First-principles data

Q: What does DFT (PBE) give for Ga$_{3}$AlO$_{6}$ (space group R3) (-1% (0001) biaxial strain)?
A: The calculated E$_{g}$ is 3.19 eV.
When Al0.5Ga1.5O3 (alloy, monoclinic beta, C2/m) is measured, the band gap is 5.15 eV (film, XPS energy loss onset).

Q: What does DFT (PBEsol) give for calcite-type GaBO$_{3}$ (+1% (10$\bar{1}$0) biaxial strain)?
A: The atomic volume is 8.7 Å3/atom.
When unstrained GaBO3 (R-3c) is measured, the volume is 8.53 Å³/atom (100 K, diffraction).

Task: estimate the DFT (PBEsol) result for GaAlPBi (space group Pmm2).
Answer: E$_{f}$ -0.09 eV per atom

Task: estimate the DFT (PBEsol) result for Al$_{3}$Pt$_{2}$ (space group R$\bar{3}$m) (using the Al$_{3}$Ni$_{2}$ cell parameters) (remark: doubtful).
Answer: electronic density of states near the Fermi level (within about 0.2 eV) 0.438 states/eV per atom

Task: estimate the revTPSS result for CuGaO$_{2}$ (space group Cmc2$_{1}$) (pressurized to 2.5 GPa).
Answer: atomic volume 11.3 Å3/atom
Measurements on CuGaO2 (R-3m) at ambient pressure find a volume of 11.32 Å³/atom (diffraction).

Q: What does DFT (PBEsol) give for Pt$_{3}$NiSi$_{4}$ (space group Cmc2$_{1}$)?
A: The electronic density of states near the Fermi level (within about 0.4 eV) is 0.259 states/eV per atom.

Task: estimate the DFT (PBEsol) result for MnP-type PdSi.
Answer: atomic volume 14.5 Å3/atom
As measured, PdSi (Pnma) has a volume of 14.65 Å³/atom (diffraction).

Q: What does r²SCAN+rVV10 give for MnS$_{2}$ (space group R$\bar{3}$m)?
A: The magnetic moment is 1.00 μB/atom.

Q: What does BLYP give for AgNbO$_{3}$ (space group R3c)?
A: The atomic volume is 13.2 Å3/atom.
Experimentally, AgNbO3 (Pbcm) has a volume of 12.15 Å³/atom (292 K, diffraction).

Q: What does DFT (PBEsol) give for IrPtGe$_{2}$ (space group Pmn2$_{1}$)?
A: The calculated E$_{g}$ is 0.00 eV.

Task: estimate the DFT (PBE) result for CaF2 (space group Pmc21).
Answer: wavenumber of the lowest-lying optical phonon at the Brillouin zone centre (negative if imaginary) 92.40 cm^-1 and direction-averaged optical dielectric constant 2.240
Experimentally, CaF2 (fluorite, Fm-3m) has an electronic permittivity of 2.045.

Q: What does DFT (PBEsol) give for TaMoW$_{2}$ (space group F$\bar{4}$3m)?
A: The bulk modulus B is 287 GPa.

Task: estimate the r2SCAN meta-GGA result for SnC (space group P6$_{3}$mc).
Answer: atomic volume 16.1 Å3/atom

Task: estimate the rev-vdW-DF2 result for RbTe2Se6 (space group R-3m) (at 3 GPa).
Answer: electronic density of states near the Fermi level (within about 0.4 eV) 0.562 states/eV per atom

Task: estimate the DFT (PBEsol) result for Pb$_{2}$MgSSe$_{2}$ (space group Immm) (+2% (010) biaxial strain).
Answer: calculated E$_{g}$^dir 0.974 eV

Task: estimate the PET-MAD-S 1.6 (machine-learned potential) result for VBGe$_{2}$ (space group R3m).
Answer: atomic volume 13.9 Å3/atom

Task: estimate the DFT (PBEsol) result for In$_{4}$AlGaAs$_{2}$Sb$_{4}$ (space group Cm) (-0.5% (010) biaxial strain).
Answer: a 7.595 Å, b-axis lattice constant 13.33 Å, lattice constant c 7.597 Å, density ρ 5.473 g/cm³, ⟨d$_{NN}$⟩ 2.607 Å and d$_{min}$(Al–first shell) 2.531 Å

Q: What does DFT (PBEsol) give for Ba$_{2}$SrTi$_{3}$O$_{9}$ (space group P4mm) (+2.4% (001) biaxial strain)?
A: The average electron effective mass is 0.59 m₀.

Q: What does PET-OMAD-S (machine-learned potential) give for Ga$_{4}$B$_{3}$P$_{7}$ (space group Cm)?
A: The Voigt–Reuss–Hill shear modulus is 71.50 GPa, the VRH Young's modulus is 175.0 GPa, the Poisson's ratio ν$_{H}$ in the Hill approximation is 0.224, the empirically estimated Vickers hardness is 10.80 GPa, the v$_{L}$ (polycrystal) is 7.150 km/s and the transverse acoustic velocity v$_{T}$ in polycrystalline form is 4.265 km/s.

Task: estimate the DFT (PBEsol) result for AgPt$_{2}$BiO$_{4}$ (space group I4/mmm).
Answer: atomic volume 13.7 Å3/atom

Q: What does DFT (PBE) give for CrBr$_{2}$ (space group P$\bar{3}$m1) (pressurized to 3 GPa) (remark: doubtful: it includes the strain energy of another functional's geometry)?
A: The H − H(C2/m) is 14.83 meV atom⁻¹.

Task: estimate the r2SCAN meta-GGA result for a two-dimensional crystal of NbWReS$_{6}$.
Answer: EA 4.53 eV

Q: What does DFT (PBEsol) give for orthorhombic LaScO$_{3}$ (space group Pnma) (+2% biaxial strain parallel to (001), zero out-of-plane strain)?
A: The ⟨d$_{NN}$⟩ is 2.171 Å, the d$_{min}$(Sc–first shell) is 2.110 Å and the largest Sc–ligand distance in the first coordination shell is 2.144 Å.

Q: What does DFT (PBEsol) give for TaNbMo$_{2}$Ni$_{12}$ (space group Pmm2) (-2.25% biaxial strain parallel to (001), zero out-of-plane strain)?
A: The calculated E$_{g}$ is 0.00 eV.

Task: estimate the SevenNet-l3i5 (machine-learned potential) result for LiPt$_{2}$Ge (space group Fm$\bar{3}$m).
Answer: atomic volume 14.2 Å3/atom

Q: What does DFT-LDA give for alpha-MnTe (space group P63/mmc)?
A: The average Fermi velocity is 2.986 10⁵ m/s and the max. atomic spin moment m$_{s}$ is 3.755 μ_B.
Experimentally, it has an ordered moment of 5 μB (NiAs type, for Mn).

Task: estimate the DFT (PBE) result for 2H-AlP.
Answer: calculated E$_{g}$ 1.96 eV
Experiment gives AlP (cubic, F-43m) a band gap of 2.42 eV.

Q: What does PET-OMat-S (machine-learned potential) give for TaNbMo$_{2}$As$_{4}$ (space group Pm)?
A: The atomic volume is 17.3 Å3/atom.

Task: estimate the DFT (PBEsol) result for Ca$_{3}$Ga (space group Fm$\bar{3}$m) (pressurized to 4 GPa).
Answer: atomic volume 25.7 Å3/atom

Task: estimate the GFN1-xTB (tight binding) result for Sn$_{3}$Ge$_{4}$Si$_{5}$ (space group P3m1) (-1.5% (0001) biaxial strain).
Answer: energy relative to the unstrained structure 4.165 meV atom⁻¹ and mean in-plane stress σ$_{∥}$ (positive = tensile) -1.679 GPa

Q: What does DFT (PBEsol) give for monoclinic HfO2 (space group P21/c) (-3% uniaxial strain along [001]) (remark: doubtful)?
A: The hole effective mass m$_{h}$* harmonically averaged over directions is 1.786 m₀.

Q: What does GFN1-xTB (tight binding) give for SnSiGe$_{2}$ (space group P3m1) (under uniaxial strain of +1.5% in the [11$\bar{2}$0] direction)?
A: The energy relative to the unstrained structure is 1.042 meV atom⁻¹ and the uniaxial stress (tension positive) is 0.842 GPa.